DFT results

Compound & Symmetry & System & Functional & Volume [Å³/atom] & lab value \\
\hline
ScCuP$_{2}$Se$_{6}$ & P-31c, no. 163 & - & MACE-MPA-0+D3(BJ) (machine-learned potential) & 22.2 & - \\
Ta$_{2}$Cd & I4/mmm, no. 139 & - & r2SCAN & 18.9 & - \\
Cr$_{8}$Co & I4/mmm, no. 139 & +1.5% (001) biaxial strain & MEAM (force field) & 12.0 & - \\
alpha-Mg$_{2}$V$_{2}$O$_{7}$ & - & -3% uniaxial strain parallel to [010] & r2SCAN+D3(BJ)-ATM & 11.4 & unstrained Mg2V2O7 (P21/c): volume 11.74 Å³/atom (diffraction) \\
SnTiO$_{3}$ & I4/m, no. 87 & - & r2SCAN & 14.4 & - \\
TiTa$_{2}$SnC$_{4}$ & R3m, no. 160 & - & r2SCAN & 11.5 & - \\
GeH$_{3}$Cl & Cmc2$_{1}$, no. 36 & - & LDA & 13.5 & - \\
SbN$_{9}$ & R-3, no. 148 & - & PET-OMAD-S+D3(BJ) (machine-learned potential) & 13.4 & - \\
KBa2O6I & R-3 & +1.6% uniaxial strain along [11-20] & HSE06 & 16.4 & - \\
SrCu2TiS4 & I222 & at 3 GPa & PBEsol & 18.8 & - \\
ordered Hf$_{0.5}$Ti$_{0.5}$CrN & Pm, no. 6 & - & PBEsol & 11.2 & - \\
CoPtNi$_{3}$Al$_{5}$ & I4mm, no. 107 & - & r2SCAN & 12.2 & - \\